DFT results

corundum-type V2O3 (R-3c), +1% biaxial strain in the (11-20) plane by MS-B86bl => net magnetic moment μ 0.80 Bohr magnetons per atom
Cu$_{5}$Au$_{5}$Sn$_{2}$ (P2, monoclinic), under 2.5 GPa pressure by DFT (PBEsol) => electronic density of states near the Fermi level (within about 0.4 eV) 0.288 states/eV per atom
Pb2Cd2SSe3 (Cm), at 3 GPa by r2SCAN meta-GGA => reciprocal of the direction-averaged inverse hole effective mass 0.478 m_0
ordered In$_{0.4}$Ga$_{0.6}$P (Cm, monoclinic) by PET-OMat-S (machine-learned potential) => formation enthalpy -0.33 eV/atom
ordered LiCl$_{0.5}$I$_{0.25}$Br$_{0.25}$ (I$\bar{4}$, tetragonal) by PET-OMAD-S+D3(BJ) (machine-learned potential) => C$_{44}$ 9.65 GPa, Hill-averaged Poisson ratio 0.382, isotropic aggregate V$_{P}$ 3.394 km s⁻¹, shear sound speed (polycrystalline) 1.483 km s⁻¹, Θ$_{D}$ (elastic) 176.7 K
NaTaF6 (R-3m) by OFR2 (remark: doubtful) => reciprocal of the direction-averaged inverse hole effective mass 5.608 m_0
La$_{2}$MoO$_{6}$ (I$\bar{4}$2m, tetragonal), under 12 GPa pressure by r2SCAN meta-GGA => cell volume per atom 15.1 Å³/atom; vs measured: La2MoO6 (I-42m) at ambient pressure: volume 14.85 Å³/atom (diffraction)
Sc$_{5}$Ge$_{3}$ (P6$_{3}$/mcm, hexagonal), +3% isotropic strain within the (0001) plane by HSE06 hybrid DFT (remark: doubtful: the average over energy may be far from the value at the Fermi level itself, and can even change the other way) => electronic density of states near the Fermi level (within about 0.4 eV) 0.453 states/eV per atom
C$_{8}$H$_{12}$N$_{4}$ (P$\bar{1}$, triclinic), -1.2% uniaxial deformation along [001] by HSE06+D3 => unit-cell parameter a 5.330 Å, unit-cell parameter b 6.106 Å, lattice constant c 7.403 Å, density 1.208 g cm⁻³, mean nearest-neighbor separation 1.143 Å, minimum first-shell distance around C 1.088 Å; vs measured: C8H12N4 (P-1): a = 5.422, b = 6.157, c = 7.628 Å (183 K, X-ray diffraction, on the paper's own axes)
Na$_{2}$ScBiSe$_{2}$S$_{2}$ (P2/m, monoclinic) by r2SCAN meta-GGA => reciprocal of the direction-averaged inverse hole effective mass 0.443 m_0
Bi$_{3}$SbTe$_{3}$ (P2$_{1}$/m, monoclinic), cell parameters taken from Bi$_{3}$SbSe$_{3}$ by HSE06 hybrid DFT => computed smallest valence-to-conduction band gap at the same k-point 0.554 eV
AgAlGeS4 (I-4), +2% uniaxial strain along [001] by PET-OMAD-S+D3(BJ) (machine-learned potential) => ΔE vs. the undeformed cell 0.843 meV atom⁻¹, stress along the uniaxial loading direction (positive for tension) 0.645 GPa
AgAuIn$_{2}$Te$_{4}$ (I$\bar{4}$, tetragonal) by PET-OMat-S+D3(BJ) (machine-learned potential) => cell volume per atom 33.2 Å³/atom
RhGeS (P2$_{1}$/c, monoclinic), cell parameters taken from RhSnS by DFT (PBEsol) => strong-absorption onset (α = 10 μm⁻¹) 0.753 eV, optical reflectance for 589 nm light 53.08 %, n(589 nm) 4.620, extinction coefficient κ (λ = 589 nm) 2.792, n(193 nm) 1.253, extinction coefficient κ (λ = 193 nm) 1.816
FePtAuCu (I$\bar{4}$m2, tetragonal) by EAM (force field) => bulk elastic modulus 178 GPa
C18H10Cl2O2S2 (P-1) by HSE06+D3 => computed smallest valence-to-conduction band gap at the same k-point 2.081 eV; vs measured: optical gap 2.08 eV (295 K, optical spectroscopy)